Q: What does DFT-HSE06 give for tetragonal GaAl2N3 (P4/nmm, tetragonal) ((110) biaxial strain, ε = -1.2%)?
A: The computed min. direct gap is 3.824 eV.
As measured, GaAl2N3 (alloy, P63mc) has a band gap of 4.87 eV (film, optical transmittance and reflectance).

Q: What does DSH give for YTeF (P63mc) (on the lattice of YSeF)?
A: The computed min. direct gap is 2.805 eV.

Task: estimate the AM05 result for rhombohedral NaLi2BiCl6 (R3, rhombohedral) (at the lattice parameters of NaLi2BiBr6).
Answer: computed min. direct gap 3.973 eV

Task: estimate the PBEsol0 result for cubic Mg3NSb (Pm-3m, cubic) (at a pressure of 2 GPa).
Answer: computed min. direct gap 2.220 eV
As measured, Mg3NSb (Pm-3m) has a smallest direct gap of 1.3 eV (film, 295 K, optical absorption onset).